{"formula": "PbTaSe2", "sg": "P-6m2", "observed": "Debye temperature 144 K (single crystal, calorimetric, low-temperature heat capacity)", "xc": "revPBE", "longitudinal sound speed c_l [km s⁻¹]": 3.07, "transverse acoustic velocity [km s⁻¹]": 1.59, "Debye temperature T_D [K]": 167}
{"formula": "L12 Cu3Au", "sg": "Pm-3m", "observed": "C44 66.3 GPa (single crystal)", "xc": "revTPSS", "elastic constant C33 [GPa]": 221, "elastic constant C44 [GPa]": 90.2, "elastic constant C66 [GPa]": 90.2}